We ran PBEsol on Ag2ZnGeS4 (space group I-42m, No. 121) and found that its volume per atom is 20.9 Å³/atom.

When SrLiZn (space group P4/nmm) is calculated with r²SCAN, the volume per atom is 27.6 Å³/atom.

We ran HSE06+D3(BJ) on Hf2TiSe3S3 (space group P1) (at 1.5 GPa) and found that its volume per atom is 20.8 Å³/atom.

We ran HSE06 on TiIrCu (space group Cmcm, No. 63) (external pressure of 2.5 GPa) and found that its volume per atom is 13.8 Å³/atom.

When PtCo3Al4 (space group P4/mmm, No. 123) is calculated with PET-OMat-S (machine-learned potential), the volume per atom is 12.4 Å³/atom.

When InGa2P3 (space group Cc) is calculated with SCAN+rVV10, the volume per atom is 21.7 Å³/atom.

When Ti2TaV3C4 (space group C2, No. 5) is calculated with r2SCAN+SOC, the volume per atom is 11.5 Å³/atom.

When InAlBi2 (space group P-4m2) is calculated with LDA, the volume per atom is 33.6 Å³/atom.

When CaCdAsH (space group P63mc, No. 186) (ε_[11-20] = +1.5%, uniaxial) is calculated with optB88-vdW, the volume per atom is 20.8 Å³/atom.

When SrCa2SSe2 (space group Immm, No. 71) is calculated with PBEsol, the volume per atom is 25.7 Å³/atom.

We ran HSE06 on CoBiS (space group Pmn21, No. 31) and found that its volume per atom is 18.1 Å³/atom.

We ran MACE-MPA-0 (machine-learned potential) on Sc3CuO6 (space group P-1, No. 2) and found that its volume per atom is 11.2 Å³/atom.

Experiment gives unstrained Cu2ZnGeSe4 (I-42m) a volume of 21.73 Å³/atom (diffraction). We ran LDA on stannite Cu2ZnGeSe4 ((001)-plane biaxial strain: -2%) and found that its volume per atom is 20.4 Å³/atom.

We ran PET-OMat-S (machine-learned potential) on Cu2MnSiS3Te (space group Cm) (remark: not the ground state) and found that its volume per atom is 20.4 Å³/atom.

In the lab, Ca3Al2O6 (Pm-3m) shows a volume of 13.43 Å³/atom (diffraction). When Ca3Al2O6 (space group I4/mmm, No. 139) is calculated with HSE06, the volume per atom is 11.5 Å³/atom.

When AlAs (F-43m) is measured, the volume is 22.67 Å³/atom (diffraction). We ran r²SCAN on wurtzite AlAs and found that its volume per atom is 22.9 Å³/atom.